When SbSI [Pnma] is calculated with r²SCAN+rVV10, the mean atoms-in-molecules (AIM) basin volume for Sb is 23.8 Å3, the mean atoms-in-molecules (AIM) basin volume for S is 29.8 Å3 and the mean atoms-in-molecules (AIM) basin volume for I is 44.4 Å3.

When Y2PtSi3 [Imm2] is calculated with r2SCAN, the unscreened free-carrier plasma energy ħω_p is 3.77 eV, the minimum unscreened plasma energy over polarizations is 3.45 eV, the ħω of the lowest plasmon is 15.18 eV, the α<sub>s</sub> (opaque sample) is 47 %, the visible transmittance T<sub>vis</sub> at a film thickness of 10 nm is 28 % and the bandwidth of hyperbolic dispersion is 0.00 eV.

When Sc2Mg3Al3 [P-6m2] is calculated with r2SCAN, the reflectance at 450 nm is 55 %, the reflectance at 550 nm is 60 %, the reflectance at 633 nm is 62 % and the reflectance at 650 nm is 63 %.

We ran r²SCAN+rVV10 on C<sub>4</sub>H<sub>10</sub>N<sub>2</sub>O<sub>10</sub>Zn [#15] and found that its atomic volume is 9 A^3/atom. In the lab, C4H10N2O10Zn (C2/c) shows a volume of 8.90 Å³/atom (293 K, diffraction).

When Cs<sub>2</sub>RbAg<sub>3</sub>Bi<sub>2</sub> [#166] is calculated with r²SCAN+rVV10, the atomic volume is 37 A^3/atom.

We ran r2SCAN on MgTiAu<sub>2</sub> [#47] and found that its DOS at E<sub>F</sub> with SOC is 0.51 per eV per atom.

When Ca<sub>2</sub>GaRhO<sub>6</sub> [#14] is calculated with r2SCAN, the electric field gradient V<sub>zz</sub> at Ca is -2.25 ×10²¹ V/m², the EFG asymmetry parameter η at the Ca site is 0.28, the magnitude of the Ca quadrupole coupling constant is 2.22 MHz, the highest ν<sub>NQR</sub>(Ca) is 0.471 MHz, the electric field gradient V<sub>zz</sub> at Ga is -1.49 ×10²¹ V/m² and the EFG asymmetry parameter η at the Ga site is 0.93.

We ran r²SCAN+rVV10 on C<sub>24</sub>H<sub>34</sub>N<sub>4</sub>O<sub>6</sub> [#2] and found that its per-atom electron population of the occupied C(2p) states is 2.7, its mean energy of the filled carbon 2p states measured from the valence band edge is -4.85 eV, its per-atom electron population of the occupied H(1s) states is 0.7, its mean energy of the filled hydrogen 1s states measured from the valence band edge is -5.29 eV, its per-atom electron population of the occupied O(2p) states is 4.6 and its mean energy of the filled oxygen 2p states measured from the valence band edge is -3.60 eV.